compound & symmetry & functional & atomic volume [Å³/atom] & measured \\
\hline
CdHgSSe & R3m & r2SCAN meta-GGA & 27.5 & - \\
SrPd₂As₂ (strontium palladium arsenide) & #139 & DFT (PBEsol) & 19.5 & - \\
InGaAlAs₃ (indium gallium aluminum arsenide) & #44 & r2SCAN+D3(BJ) & 24.2 & - \\
MgCd3HgTe5 & Imm2 & MACE-MPA-0 (machine-learned potential) & 36.5 & - \\
BaSrTi₂O₆ (barium strontium titanium oxide) & #107 & PET-MAD-S 1.6+D3(BJ) (machine-learned potential) & 12.3 & - \\
Si2Sb3AsO14 & P3 & r2SCAN meta-GGA & 14.2 & - \\
Cd2Hg3ZnTe6 & Cm & DFT-LDA & 32.3 & - \\
CsRbSnCl6 & F-43m & DFT (PBE) & 32.7 & - \\
MgIn₂As (magnesium indium arsenide) & #8 & WC & 24.4 & - \\
HfB₂ (hafnium boride) & #65 & RPBE & 10.1 & HfB2 (P6/mmm): volume 9.90 Å³/atom (diffraction) \\
AlInGa2O6 & R3 & DFT (PBE) & 10.6 & - \\
InAlSSe & P3m1 & PBE+D3(BJ) & 25.0 & - \\
Cd₃SeS₂ & #44 & DFT (PBEsol) & 25.8 & - \\
In₂GaAl₃N₆ (indium gallium aluminum nitride) & #157 & SevenNet-0 (machine-learned potential) & 12.5 & - \\
C & #96 & GFN1-xTB (tight binding) & 5.4 & C (Fd-3m): volume 5.67 Å³/atom (303 K, diffraction) \\
rock-salt ScS & - & CHGNet 0.3.0 (machine-learned potential) & 17.8 & volume 17.23 Å³/atom (diffraction) \\
TiZr₂SiO₈ & #12 & rigid-ion Morse (force field) & 11.1 & - \\
eta-AuSn4 & Ccce & DFT (PBEsol) & 24.9 & AuSn4 (Aea2): volume 24.84 Å³/atom (diffraction) \\
trigonal Te & - & CHGNet 0.3.0+D3(BJ) (machine-learned potential) & 33.6 & volume 33.94 Å³/atom (diffraction) \\
hexagonal NiS & - & PET-OMAD-S (machine-learned potential) & 12.7 & volume 13.71 Å³/atom (300 K, diffraction) \\
zinc-blende BP & - & DFT-LDA & 11.3 & volume 11.77 Å³/atom (diffraction) \\
cubic SrCl₂ & - & SevenNet-l3i5+D3(BJ) (machine-learned potential) & 28.1 & volume 28.30 Å³/atom (diffraction) \\
MgZn₇O₈ (magnesium zinc oxide) & #225 & PET-MAD-S 1.6 (machine-learned potential) & 9.7 & - \\
In₂AsP & #115 & optB88-vdW & 28.3 & - \\